Simulation summary

crystal	space group	system	functional	remark	result	experimental value
Ca2 H1 N1	P$\bar{3}$m1, #164	-	GGA-PBEsol	-	calculated density 2.501 g/cc; mean NN distance 2.445 Å; lattice constant a 3.465 Å; c 6.076 Å; avg. NN distance at the H site (6 neighbors) 2.668 Å	-
Nb1 Si4 Ta2 Zr1	Pmmm, #47	-	GGA-PBEsol	-	calculated density 8.588 g/cc; mean NN distance 2.602 Å; lattice constant a 3.609 Å; lattice parameter b 4.664 Å; c 7.563 Å; avg. NN distance at the Ta site (12 neighbors) 2.854 Å	-
Ag1 Au3 In2	C2/m, #12	-	GGA-PBEsol	-	calculated density 13.53 g/cc; mean NN distance 2.760 Å; lattice constant a 9.479 Å; lattice parameter b 5.104 Å; c 5.644 Å; β angle of the conventional unit cell 123.4 °	-
H2 Nb1 O6 Ta1	R3, #146	-	GGA-PBE	-	calculated density 6.706 g/cc; mean NN distance 1.561 Å; lattice constant a 4.687 Å; c 14.52 Å; avg. NN distance at the H site (6 neighbors) 2.183 Å	-
Al2 As1 P1	F$\bar{4}$3m, #216	-	GGA-PBEsol	-	calculated density 3.064 g/cc; mean NN distance 2.397 Å; lattice constant a 11.15 Å; avg. NN distance at the Al site (4 neighbors) 2.414 Å	-
Co2 O8 Ti1 W1	Amm2, #38	-	GGA-PBE	not the ground state	calculated density 5.003 g/cc; mean NN distance 1.802 Å; lattice constant a 6.490 Å; lattice parameter b 5.765 Å; c 8.473 Å; avg. NN distance at the Ti site (4 neighbors) 1.832 Å	-
Nb2HfN3	C2/m	-	GGA-PBEsol	-	calculated density 10.39 g/cc; mean NN distance 2.189 Å; lattice constant a 10.40 Å; lattice parameter b 3.114 Å; c 8.842 Å; β angle of the conventional unit cell 114.9 °	-
Fe4 In2 Nb1 Ta1	R$\bar{3}$m, #166	-	GGA-PBE	-	calculated density 10.50 g/cc; mean NN distance 2.650 Å; lattice constant a 4.332 Å; c 21.22 Å; avg. NN distance at the In site (8 neighbors) 2.653 Å	-
C15 TiCo2	Fd-3m	-	GGA-PBE	-	calculated density 7.439 g/cc; mean NN distance 2.492 Å; lattice constant a 6.664 Å; avg. NN distance at the Ti site (16 neighbors) 2.793 Å	a = 6.716 Å (TiCo2(c), cubic)
O6 Sr2 Ti1 Zr1	P4/mcc, #124	-	GGA-PBEsol	-	calculated density 5.325 g/cc; mean NN distance 2.106 Å; lattice constant a 5.605 Å; c 8.144 Å	-
Al8 Co3 Ni5	Pmmm, #47	-	GGA-PBEsol	-	calculated density 6.153 g/cc; mean NN distance 2.461 Å; lattice constant a 2.852 Å; lattice parameter b 5.693 Å; c 11.40 Å; average distance from the Ni site to its first coordination shell 2.562 Å	-
C1 Si5	P3m1, #156	-	r²SCAN	-	calculated density 2.519 g/cc; mean NN distance 2.129 Å; lattice constant a 3.597 Å; c 8.967 Å; avg. NN distance at the C site (4 neighbors) 2.092 Å	-
Cu2As	P4/nmm	-	GGA-PBEsol	-	calculated density 8.120 g/cc; mean NN distance 2.454 Å; lattice constant a 3.751 Å; c 5.872 Å; average distance from the Cu site to its first coordination shell 2.586 Å	a = 3.788, c = 5.942 Å
Mg1 O6 Pr2 Sn1	P4/mmm, #123	-	GGA-PBEsol	-	calculated density 6.991 g/cc; mean NN distance 2.097 Å; lattice constant a 3.945 Å; c 7.951 Å; avg. NN distance at the Pr site (12 neighbors) 2.806 Å	-
Hg1 O3 Si1	C2/m, #12	-	GGA-PBEsol	-	calculated density 7.871 g/cc; mean NN distance 1.829 Å; lattice constant a 14.53 Å; lattice parameter b 2.798 Å; c 5.898 Å; β angle of the conventional unit cell 103.1 °	-
S3 Sb2	C2/m, #12	-	PBE+D3(BJ)	-	calculated density 4.675 g/cc; mean NN distance 2.582 Å; lattice constant a 13.48 Å; lattice parameter b 3.849 Å; c 9.390 Å; β angle of the conventional unit cell 97.92 °	S3 Sb2 (stibnite, Pnma): density 4.63 g/cm³ (calculated from X-ray cell)
RhPtTi2	P4/mmm	-	GGA-PBEsol	-	calculated density 10.95 g/cc; mean NN distance 2.692 Å; lattice constant a 3.258 Å; c 5.624 Å; avg. NN distance at the Ti site (14 neighbors) 2.875 Å	-
Co1 La1 Pt1 Si2	I$\bar{4}$m2, #119	-	GGA-PBEsol	-	calculated density 8.894 g/cc; mean NN distance 2.545 Å; lattice constant a 4.085 Å; c 10.05 Å; avg. NN distance at the Pt site (4 neighbors) 2.392 Å	-
O3 Sc1 Y1	Cm, #8	-	r²SCAN	-	calculated density 4.455 g/cc; mean NN distance 2.101 Å; lattice constant a 12.42 Å; lattice parameter b 3.300 Å; c 6.956 Å; β angle of the conventional unit cell 108.0 °	O3 Sc1 Y1 (perovskite, Pnma): density 4.931 g/cm³ (from unit-cell volume)
Bi1 Br1 W1	P$\bar{6}$m2, #187	-	PBE+D3(BJ)	-	calculated density 11.54 g/cc; mean NN distance 2.793 Å; lattice constant a 3.251 Å; c 14.86 Å; avg. NN distance at the Bi site (3 neighbors) 2.906 Å	-
B4 Hf3 Ti1	Cmmm, #65	-	GGA-PBEsol	-	calculated density 9.865 g/cc; mean NN distance 2.330 Å; lattice constant a 6.674 Å; lattice parameter b 9.445 Å; c 3.346 Å; avg. NN distance at the B site (6 neighbors) 2.363 Å	-
B2NAs	P3m1	-	rev-vdW-DF2	-	calculated density 3.813 g/cc; mean NN distance 1.901 Å; lattice constant a 2.590 Å; c 24.87 Å; average distance from the As site to its first coordination shell 2.376 Å	-
Al1 As2 In3 N2	C2, #5	-	r²SCAN	-	calculated density 5.853 g/cc; mean NN distance 2.159 Å; lattice constant a 11.63 Å; lattice parameter b 5.512 Å; c 5.374 Å; β angle of the conventional unit cell 115.2 °	-
Cd1 S3 Zn2	P3m1, #156	-	DFT-LDA	-	calculated density 4.614 g/cc; mean NN distance 2.325 Å; lattice constant a 3.844 Å; c 9.543 Å; avg. NN distance at the S site (4 neighbors) 2.368 Å	-
ReVS2Se2	P-6m2	-	PBE+D3(BJ)	-	calculated density 6.985 g/cc; mean NN distance 2.430 Å; lattice constant a 3.254 Å; c 11.90 Å; avg. NN distance at the Re site (6 neighbors) 2.393 Å	-
Ba2FeNbO6	Fm-3m	-	r²SCAN	-	calculated density 6.453 g/cc; mean NN distance 2.181 Å; lattice constant a 8.116 Å; shortest interatomic distance involving Fe 2.057 Å	-
MoNbN	P3m1	-	GGA-PBEsol	-	calculated density 8.808 g/cc; mean NN distance 2.111 Å; lattice constant a 3.082 Å; c 4.649 Å; avg. NN distance at the Mo site (3 neighbors) 2.096 Å	-
B2 NbRu	Pm$\bar{3}$m, #221	-	GGA-PBE	-	calculated density 10.12 g/cc; mean NN distance 2.745 Å; lattice constant a 3.169 Å; avg. NN distance at the Nb site (8 neighbors) 2.745 Å	a = 3.184 Å (diffraction)
Al1 Ga1 O3	Imma, #74	at 9 GPa	DFT-LDA	-	calculated density 5.595 g/cc; mean NN distance 1.814 Å; avg. NN distance at the Ga site (12 neighbors) 2.479 Å	-
Ge1 O8 Si1 Zr2	Cmm2, #35	-	GGA-PBEsol	-	calculated density 5.374 g/cc; mean NN distance 1.874 Å; lattice constant a 6.435 Å; lattice parameter b 6.483 Å; c 6.091 Å; avg. NN distance at the Zr site (6 neighbors) 2.080 Å	-
C3 Hf1 Mo1 Ta1	P$\bar{3}$m1, #164	P-3m1 order with 33% unlike pairs	r²SCAN	-	calculated density 12.09 g/cc; mean NN distance 2.229 Å; lattice constant a 3.169 Å; c 15.52 Å	-
SnZn2Se2Te	P-3m1	-	GGA-PBEsol	-	calculated density 6.663 g/cc; mean NN distance 2.756 Å; lattice constant a 3.987 Å; c 9.688 Å; avg. NN distance at the Zn site (6 neighbors) 2.757 Å	-